Simulation summary

KNaLa2Ag(BO3)3 in Ima2, orthorhombic; r2SCANh; formation energy from the elements -2.72 eV per atom
PbHfS3 (lead hafnium sulfide) in Pnma, orthorhombic; r2SCAN+rVV10; formation energy from the elements -1.33 eV per atom
LuAlO3 in R3c; r²SCAN; volume 10.0 Å³/atom
Ca3N2 (calcium nitride) in P-1, triclinic; r²SCAN; formation energy from the elements -0.87 eV per atom [lab value: Ca3N2 (Ia-3): formation enthalpy = -103.2 kcal/mol]
Ba3Pd2 in R-3; r²SCAN; bulk modulus B 21 GPa
Hf2Ta2C3As in P63/mmc, hexagonal, rich: C; GGA-PBEsol; surface energy of the easiest face's energetically favored termination at the upper limit of the C chemical potential 0.80 J/m^2; WF of the most easily formed facet in its most stable termination at the carbon-rich chemical potential limit 5.21 eV
La2W2O9 (lanthanum tungsten oxide) in P21/c, monoclinic; r²SCAN; volume 13.3 Å³/atom [lab value: La2W2O9 (P-1): volume = 13.37 Å³/atom (293 K, diffraction)]
intermetallic Mo6Os in C2/m, monoclinic; r²SCAN; formation energy from the elements 0.06 eV per atom